Task: estimate the DFT-HSE06 result for scheelite lutetium orthovanadate.
Answer: calculated direct band gap 4.332 eV
In experiments on LuVO4 (I41/amd), the band gap is 3.79 eV (normal-incidence reflectance maximum).

Task: estimate the DFT-HSE06 result for MoYN₃ (Ama2, orthorhombic).
Answer: calculated direct band gap 2.332 eV

Q: What does DFT-HSE06 give for TlTeS (P1) (+1.5% biaxial strain in the (001) plane)?
A: The calculated direct band gap is 1.673 eV.

Task: estimate the RS-DDH+SOC result for Al₂BiLaO₆ (Imm2, orthorhombic) (uniaxially strained by +3% along [100], zero transverse strain).
Answer: calculated direct band gap 5.014 eV

Task: estimate the DFT-HSE06 result for Ag2CuSbO4 (P1) (remark: doubtful).
Answer: calculated direct band gap 0.972 eV

Task: estimate the DD-r2SCANH result for Sn₂Be₂P₃As (C2, monoclinic) (+2.4% biaxial (001) strain at constant perpendicular cell length).
Answer: calculated direct band gap 1.752 eV

Task: estimate the DFT-HSE06 result for stannite Cu2ZnGeS4 (I-42m) (+2.4% uniaxial strain along [001], other dimensions held).
Answer: calculated direct band gap 1.638 eV, E_strain 3.452 meV/atom and σ (uniaxial, tension positive) 2.407 GPa
In the lab, unstrained Cu2ZnGeS4 (stannite, I-42m) shows a band gap of 2.25 eV (300 K, direct).

Task: estimate the DFT-HSE06 result for LiZnSb (F-43m).
Answer: calculated direct band gap 1.558 eV

Task: estimate the DFT-HSE06 result for GeSi₅ (C2/m, monoclinic).
Answer: calculated direct band gap 1.180 eV

Task: estimate the HSEsol result for Zn₂BeTe₃ (P3m1, trigonal).
Answer: calculated direct band gap 2.746 eV

Q: What does DFT-HSE06 give for MgO2 (Pa-3) (+3% uniaxial strain along [001])?
A: The calculated direct band gap is 6.546 eV, the E_strain is 5.555 meV/atom and the σ (uniaxial, tension positive) is 6.128 GPa.
In the lab, MgO2 (Pa-3) shows an optical gap of 4.41 eV (nanostructure, UV-Vis absorption).

Q: What does DD-PBE0+SOC give for ordered Mg₀.₅Hg₀.₅Se (R3m, rhombohedral)?
A: The calculated direct band gap is 0.935 eV.